First-principles data

OsK2O2Br3Cl (Fmm2, orthorhombic) was studied in hybrid DFT (HSE06), where its calculated band gap equals 3.18 eV. Sr2OI2 (Ibam, orthorhombic) (+2% biaxial strain parallel to (100), zero out-of-plane strain) was studied in r2SCAN+D4, where its calculated band gap equals 3.85 eV. Within hybrid DFT (HSE06), Pd2YGe2 (I4/mmm, tetragonal) is found to have a calculated band gap of 0.00 eV. theta-aluminum(III) oxide ((001) in-plane biaxial strain of -2%) was studied in DFT (r2SCAN), where its calculated band gap equals 5.77 eV. Experimentally, unstrained Al2O3 (θ, C2/m) has a band gap of 7.4 eV. Al9WTa2 (Fmmm, orthorhombic) was studied in DFT (LDA), where its calculated band gap equals 0.00 eV. Within DD-r2SCANH+SOC, TeOCl2 (Pca2_1, orthorhombic) is found to have a calculated band gap of 3.91 eV. Ga3BP4 (R3m, rhombohedral) (uniaxial strain ε = +2% along [0001]) was studied in DD-r2SCANH, where its calculated band gap equals 1.64 eV. C54 titanium disilicide ((010) in-plane biaxial strain of +2%) was studied in DFT (PBEsol), where its calculated band gap equals 0.00 eV. In experiments on unstrained TiSi2 (Fddd), the band gap is 0 eV (a metal, no gap). TaCu3SeS2Te (Cm, monoclinic) was studied in hybrid DFT (HSE06), where its calculated band gap equals 2.27 eV. Mo2YLaN6 (Amm2, orthorhombic) ((010) in-plane biaxial strain of -1.5%) was studied in DFT (PBEsol), where its calculated band gap equals 0.68 eV. NbBiCa2O6 (C2/m, monoclinic) was studied in hybrid DFT (HSE06), where its calculated band gap equals 2.93 eV. Within DFT (r2SCAN), Ge2N2O (Cmc2_1, orthorhombic) (+2% [010] uniaxial strain, lateral dimensions fixed) is found to have a calculated band gap of 3.32 eV. Within r2SCAN+D4, Lu2O2Te (P-3m1, trigonal) ((10-10) in-plane biaxial strain of +0.5%) is found to have a calculated band gap of 0.61 eV. Within PBEsol+DMFT, Ti2PtAgAl2 (P-6m2) is found to have a calculated band gap of 0.00 eV. Within vdW-DF2, In3CuLa4 (Pmm2, orthorhombic) (uniaxial strain ε = +1% along [010]) is found to have a calculated band gap of 0.00 eV. Within DFT (r2SCAN), zinc orthogermanate (Zn2GeO4) (Imma, orthorhombic) (remark: doubtful: two programs disagree under PBEsol) is found to have a calculated band gap of 1.75 eV. Experimentally, Zn2GeO4 (R-3) has a band gap of 4.68 eV. Within hybrid DFT (HSE06), Ag2KCsO4 (C2, monoclinic) ((001) in-plane biaxial strain of -1%) is found to have a calculated band gap of 2.85 eV. Al2In3As3P2 (R3m, rhombohedral) was studied in DFT (PBEsol), where its calculated band gap equals 0.49 eV. Within hybrid DFT (HSE06), Hg7Se5Te2 (R3m) is found to have a calculated band gap of 0.00 eV. Within hybrid DFT (HSE06), Al2GaAs3 (P3m1, trigonal) is found to have a calculated band gap of 2.03 eV. HfSc2N (Immm, orthorhombic) ((001) in-plane biaxial strain of +2.4%) was studied in hybrid DFT (HSE06), where its calculated band gap equals 0.00 eV. PtMoTe4 (P-3m1, trigonal) was studied in r2SCAN+rVV10, where its calculated band gap equals 0.00 eV. Within LDA (VWN), AgTi3 (P4/mmm, tetragonal) is found to have a calculated band gap of 0.00 eV. Within hybrid DFT (HSE06), Ru2Ag (I4/mcm, tetragonal) is found to have a calculated band gap of 0.00 eV.